DFT results

Ag2CdSiS4 (space group I-42m)
functional: r²SCAN
calculated band gap: 1.41 eV
experiment: Ag2CdSiS4 (Pmn21): band gap = 2.56 eV (powder, diffuse reflectance)

SrZnPt2Sn (space group I-4m2, #119)
functional: GAM
volume: 23.0 Å³ per atom

chalcopyrite In0.5Ga0.5P
functional: r²SCANh
calculated band gap: 2.07 eV
experiment: In0.5Ga0.5P (phase not stated): band gap = 1.8 eV

molybdenum (space group Fddd, #70)
functional: HSE06
volume: 15.7 Å³ per atom
experiment: Mo (Im-3m): volume = 15.59 Å³/atom (diffraction)

Y2GaSb4 (space group P-4m2, #115)
functional: HSE06
formation energy: -0.75 eV per atom

ordered In0.5Al0.5P0.75As0.25 (space group R3m, #160), +3% biaxial strain in (0001), no Poisson relaxation
functional: r²SCAN
energy relative to the unstrained cell: 22.46 meV/atom
mean in-plane stress, positive in tension: 4.745 GPa

Ga3Al3TeSe2S3 (space group P31m, #157), +2% biaxial strain in (0001), no Poisson relaxation
functional: LDA
energy relative to the unstrained cell: 6.846 meV/atom
mean in-plane stress, positive in tension: 2.357 GPa

VPtGa (space group P-62m, #189)
functional: HSE06
density of states within about 0.2 eV of the Fermi level: 0.337 states/eV per atom
spin polarisation near the Fermi level: 31.38 %
largest spin moment on one atom: 2.040 μB

ZrVIr (space group Imma, #74)
functional: optB88-vdW
density of states within about 0.2 eV of the Fermi level: 0.798 states/eV per atom

Ti4ZrN4 (space group I4/m, #87), biaxial ε∥ = -3%, (001) plane
functional: MACE-MPA-0 (machine-learned potential)
lowest optical phonon at the zone centre (negative if imaginary): 162.3 cm⁻¹

Sc3In2Al2N7 (space group R-3m), +2% biaxial strain in the (0001) plane
functional: PET-OMat-S (machine-learned potential)
lowest optical phonon at the zone centre (negative if imaginary): 69.32 cm⁻¹

MoVS2Se2 (space group P-6m2, #187)
functional: r²SCAN+D3(BJ)
formation energy: -0.92 eV per atom